Calculated properties

Cs1 Rb1 Te3 Zr1 (P21/c), (100) surface plane; DFT (r2SCAN); VBM depth below vacuum 3.7 eV
ordered Ga0.5Al0.5BO3 (R-3), temperature: 300, grain: 20; DFT (r2SCAN); c-axis lattice thermal conductivity at 300 K from the Boltzmann transport equation with r2SCAN 19.61 W m⁻¹ K⁻¹
SiC (carborundum) (P63); DFT (r2SCAN); calculated bandgap 2.9 eV; vs expt.: SiC (6H, P63mc): band gap 2.86 eV (298 K, indirect)
Cd1 Sn4 Te5 (P3m1), (01-13) surface plane; r²SCAN+rVV10; surface energy γ 0.4 J m-2
In2 Ni3 Sn1 (P6/mmm); DFT (r2SCAN); magnetization M 0.0 Bohr magnetons per atom
Bi1 Ge1 O4 (P2/c), (120) surface plane; r²SCAN+rVV10; surface energy γ 0.8 J m-2
Li2MgCrRe2B6P12 (Cmc21); hybrid DFT (HSE06); cell volume per atom 13 Å³ per atom
Ni1 P1 Si1 (P213); DFT (r2SCAN); calculated bandgap 0.0 eV
WSi2 (C222); DFT (r2SCAN); cell volume per atom 13 Å³ per atom; vs expt.: WSi2 (I4/mmm): volume 13.48 Å³/atom (diffraction)
Cu3 Si2 (R-3m), (01-15) surface plane; DFT (r2SCAN); E_vac − EF 4.6 eV
SrIrO3 (R-3); DFT (r2SCAN) (remark: the magnetic order is undecided); magnetization M 0.0 Bohr magnetons per atom
CdP2 (cadmium diphosphide) (I4122); hybrid DFT (HSE06); magnetization M 0.0 Bohr magnetons per atom
MgAl4SiP6 (I212121); hybrid DFT (HSE06); calculated smallest valence-to-conduction band separation at the same k-point 2.18 eV
Ca5 Te7 Y2 (I4/mmm); r²SCAN+rVV10; cell volume per atom 31 Å³ per atom
Bi1 Cs2 Sb1 (P212121); r²SCAN+rVV10; cell volume per atom 48 Å³ per atom
Hg9Al2Ge4F24 (P-1), wavelength: 633, thickness: 10; r²SCAN+D4, from the optical spectrum; intraband plasma energy ħω_p 3.60 eV
chalcopyrite copper gallium ditelluride; phonons at Γ and the response to a field (r²SCAN+rVV10); zero-frequency dielectric constant ε(0) given to AMSET 13.3; effective POP energy 25 meV
Mo2O3 (dimolybdenum trioxide) (Pbcn), temperature: 300; hybrid DFT (HSE06); 4ph share of heat-carrying phonon scattering at T = 300 K in HSE06 2 %; mean free path above which phonons carry half of the heat at 300 K (Boltzmann transport, HSE06) 27.9 nm
cubic Laves phase YRh2; DFT (r2SCAN); formation energy per atom -0.8 eV atom⁻¹; vs expt.: formation enthalpy -196.2 kJ/mol, or -0.6778 eV/atom (powder, direct synthesis calorimetry at 1473 K)
Ba5 Nb2 O9 (I4/mmm); DFT-PBEsol; resistivity of a square wire of width 8 nm at 300 K 28.1 micro-ohm cm
Os2 Ru1 Ti3 (P-3m1); DFT (r2SCAN); density 11.90 g/cm^3; energy relative to competing phases 1 meV per atom; cohesive energy per atom 6.88 eV atom⁻¹; Fermi-level density of states 0.19 per eV per atom
Au4 Be3 (P4/mmm); DFT (r2SCAN); cell volume per atom 14 Å³ per atom
Al3 H2 O6 Pd1 (P-3m1); r²SCAN, from the optical spectrum; intraband plasma energy ħω_p 2.53 eV
Cl2 Se2 Zn3 (P-4m2); hybrid DFT (HSE06); formation energy per atom -1.1 eV atom⁻¹